First-principles data

Task: estimate the DFT (PBE) result for lithium zirconium nitride [No. 164].
Answer: V/N 10.2 Å³/atom

Q: What does r2SCAN meta-GGA give for HfZnPN [No. 166]?
A: The V/N is 14.9 Å³/atom.

Task: estimate the HSE06 hybrid DFT result for matlockite-type BaIF [P4/nmm].
Answer: V/N 29.8 Å³/atom
Experimentally, BaIF (P4/nmm) has a volume of 28.74 Å³/atom (diffraction).

Q: What does r2SCAN meta-GGA give for NbVF6 [No. 2]?
A: The V/N is 14.4 Å³/atom.

Task: estimate the DFT (PBE) result for CsInI4 [No. 80].
Answer: V/N 83.9 Å³/atom
Experiment gives CsInI4 (P21/c) a volume of 47.41 Å³/atom (diffraction).

Q: What does r2SCAN meta-GGA give for LiAgF4 [No. 12]?
A: The V/N is 12.2 Å³/atom.

Q: What does r2SCAN meta-GGA give for YNi2Al3 [No. 191]?
A: The V/N is 15.7 Å³/atom.

Task: estimate the r2SCAN meta-GGA result for EuBi(BO3)2 [No. 148].
Answer: V/N 12.9 Å³/atom

Q: What does r2SCAN meta-GGA give for double perovskite SFRO [No. 87]?
A: The V/N is 12.2 Å³/atom.

Task: estimate the r2SCAN meta-GGA result for CaNi2Ge [No. 166].
Answer: V/N 15.3 Å³/atom

Task: estimate the r2SCAN meta-GGA result for Ti6CdPb [Amm2].
Answer: V/N 18.6 Å³/atom

Task: estimate the r2SCAN meta-GGA result for SrCu2ThS4 [No. 7].
Answer: V/N 20.5 Å³/atom

Task: estimate the r2SCAN meta-GGA result for Mn5Fe2Se8 [No. 111].
Answer: V/N 24.9 Å³/atom

Task: estimate the r2SCAN meta-GGA result for potassium hexafluoroantimonate(V) [No. 225].
Answer: V/N 23.2 Å³/atom

Q: What does DFT (PBE) give for TbNiGa2 [No. 63]?
A: The V/N is 17.6 Å³/atom.

Task: estimate the r2SCAN meta-GGA result for AuCdSi3As5 [No. 1].
Answer: V/N 22.8 Å³/atom

Q: What does r2SCAN meta-GGA give for YAlB4 [No. 55]?
A: The V/N is 10.2 Å³/atom.

Q: What does DFT (PBE) give for LuNi2Si2 [I4/mmm]?
A: The V/N is 14.6 Å³/atom.

Task: estimate the DFT (PBE) result for Cs5Nb2S4Br9 [No. 71].
Answer: V/N 37.1 Å³/atom

Q: What does r2SCAN meta-GGA give for TiNbSn [No. 194]?
A: The V/N is 18.4 Å³/atom.

Q: What does r2SCAN meta-GGA give for Ca2HgO3 [No. 166]?
A: The V/N is 15.9 Å³/atom.

Task: estimate the r2SCAN meta-GGA result for YPd2Si2 [I4/mmm].
Answer: V/N 17.0 Å³/atom

Q: What does r2SCAN meta-GGA give for MgCuBe [No. 63]?
A: The V/N is 12.7 Å³/atom.

Task: estimate the r2SCAN meta-GGA result for Na2Zn(CO3)2 [No. 148].
Answer: V/N 10.4 Å³/atom

Q: What does DFT (PBE) give for CsZnAs [No. 194]?
A: The V/N is 31.8 Å³/atom.

Task: estimate the r2SCAN meta-GGA result for RuIr [P-6m2].
Answer: V/N 13.8 Å³/atom

Q: What does r2SCAN+rVV10 give for Y2SbAs [No. 194]?
A: The V/N is 27.2 Å³/atom.

Q: What does r2SCAN meta-GGA give for ScNiIr2B [P4/mbm]?
A: The V/N is 12.6 Å³/atom.

Task: estimate the r2SCAN meta-GGA result for LiB4AsS3 [No. 6] (non-spin-polarized).
Answer: V/N 15.1 Å³/atom

Task: estimate the r2SCAN+rVV10 result for Rb2PbCr2O8 [R-3m].
Answer: V/N 15.7 Å³/atom

Task: estimate the HSE06 hybrid DFT result for Mg2VO3 [P-3m1].
Answer: V/N 9.5 Å³/atom

Task: estimate the r2SCAN meta-GGA result for Ta3Nb4B2C6 [No. 187].
Answer: V/N 10.8 Å³/atom